DFT results

WTeCrMoSe12 [P4, #75] was studied in PBE (remark: doubtful: it includes the strain energy of another functional's geometry), where its formation energy per atom equals -0.06 eV/atom.

Within PBE, Li2VCrO4 [C2/m, #12] is found to have a mean atomic volume of 8.8 Å³ per atom.

AlBNSb [P-6m2] was studied in LDA, where its lowest zone-center optical phonon frequency (negative if imaginary) equals -234.7 1/cm.

Within PET-OMat-S (machine-learned potential), GeSi11 [C222, #21] is found to have a GH of 42.10 GPa, a Hill Young's modulus EH of 110.4 GPa, a ν_VRH of 0.311, a longitudinal wave velocity of the polycrystalline aggregate of 6.738 km s⁻¹, an aggregate shear-wave velocity VS of 3.529 km s⁻¹ and a Debye temperature from elastic constants of 470.1 K.

Hf2Zr3TaN6 [P3m1, #156] was studied in SevenNet-l3i5 (machine-learned potential), where its mean atomic volume equals 11.7 Å³ per atom.

Within PBE+D3, antifluorite Li2S [Fm-3m] (remark: without LO-TO splitting) is found to have a highest-frequency Γ mode without LO–TO splitting of 396 1/cm. When Li2S (Fm-3m) is measured, the highest zone-centre phonon is 373 cm⁻¹ (powder, Raman spectroscopy).

Within HSE06@PBE, Y2TaNbO8 [P-4m2, #115] (-1.5% biaxial strain in the (100) plane, other dimensions held) is found to have a calculated smallest direct gap of 4.358 eV.

Within PBEsol, LuZr [Cm, #8] is found to have a shortest bond length from Zr to its first coordination sphere of 3.129 Å and a maximum first-shell bond length around zirconium of 3.380 Å.

Within PBEsol, Pb2TiNbO6 [P4/mmm, #123] (-3% uniaxial strain along [110]) is found to have a mean atomic volume of 12.5 Å³ per atom.

Within rVV10, Ge2InGaTe5 [P3m1, #156] (at 1 GPa) is found to have an electronic density of states at the Fermi level N(EF) of 0.385 states/eV per atom.

LuAu3Al7 [R-3c, #167] was studied in r2SCAN, where its density of states within about 0.4 eV of the Fermi energy equals 0.178 states/eV per atom.

Within PBE+D3(BJ), AlB7N8 [Cm, #8] is found to have a mean atomic volume of 9.5 Å³ per atom.

PdPtSn2 [Pmn21, #31] (+4.5% shear strain between [010] and [100]) was studied in revPBE, where its calculated VBM–CBM gap equals 0.00 eV.

Within PBEsol, HfZr5N6 [C2/m, #12] (+1.5% biaxial strain in the (010) plane, other dimensions held) is found to have a calculated VBM–CBM gap of 0.00 eV.

Within MACE-MPA-0 (machine-learned potential), Hf3SiO8 [Cmmm, #65] is found to have a formation energy per atom of -3.38 eV/atom.

Within PET-OMat-S (machine-learned potential), SnGe4SSe4 [C2/m] is found to have a mean atomic volume of 23.3 Å³ per atom.

Ge3Si3N8 [Cc, #9] (+4.5% shear strain between [010] and [001]) was studied in PBEsol, where its calculated smallest direct gap equals 3.328 eV.

Ta3WS8 [Imm2, #44] (+2.4% biaxial strain in the (010) plane) was studied in r²SCAN+rVV10, where its calculated VBM–CBM gap equals 0.00 eV.

Cu [Fm-3m, #225] (+1.6% uniaxial strain along [111]) was studied in revTPSS, where its mean atomic volume equals 11.4 Å³ per atom. As measured, unstrained Cu (Fm-3m) has a volume of 11.79 Å³/atom (293 K, diffraction).

Within PBE+U, Ca2NiB6O12 [R-3, #148] is found to have a net magnetic moment μ of 0.10 μB per atom.

Bi2Sb2Se3Te3 [Pm] (+3% shear strain between [100] and [010]) was studied in PBE0@PBE, where its calculated VBM–CBM gap equals 0.66 eV.

Within PET-OMat-S (machine-learned potential), TiNbAl2 [R-3m, #166] is found to have a mean atomic volume of 17.2 Å³ per atom.

Within AM05, Bi2FeAlO6 [R3, #146] (+2.4% biaxial strain in the (11-20) plane) is found to have a net magnetic moment μ of 0.50 μB per atom.

Within PBEsol, SnGe [I-4m2] (+2.4% biaxial strain in the (001) plane, other dimensions held) is found to have a density of states within about 0.2 eV of the Fermi energy of 0.139 states/eV per atom, a strain-induced change in total energy of 10.60 meV atom⁻¹ and a mean in-plane stress σ∥ (positive = tensile) of 2.459 GPa.

TaW [R-3m, #166] was studied in PBE, where its mean atomic volume equals 17.0 Å³ per atom.

Within PBE, a two-dimensional structure of HfZrTaSe6 (+1.5% biaxial strain in its plane) is found to have a density of states within about 0.2 eV of the Fermi energy of 0.325 states/eV per atom.

Within PET-OMat-S+D3(BJ) (machine-learned potential), InGaS2 [P-6m2, #187] is found to have a GH of 23.33 GPa, a Hill Young's modulus EH of 57.41 GPa, a single-crystal elastic constant C11 of 96.06 GPa, a single-crystal elastic constant C12 of 32.47 GPa, a single-crystal elastic constant C13 of 9.25 GPa and a single-crystal elastic constant C33 of 50.20 GPa.

Within PBEsol, Mn2OSe [R-3m, #166] is found to have a formation energy per atom of -0.62 eV/atom.

Within LDA, VMoN2 [P-3m1, #164] is found to have a formation energy per atom of -1.41 eV/atom.

Sr2ZrPbO6 [Fm-3m] was studied in PBEsol, where its formation energy per atom equals -2.51 eV/atom.

Within r2SCAN, SiGe5N8 [Pm] (+1.5% biaxial strain in the (001) plane) is found to have a maximum first-shell bond length around silicon of 1.799 Å and a strain component in the direction normal to (001) of -1.194 %.

ZnS [P63mc] (+0.8% biaxial strain in the (0001) plane) was studied in PBEsol, where its conduction-band effective mass equals 0.17 m₀. Measurements on unstrained ZnS (phase not stated) find an electron mass of 0.28 m_e (at Γ).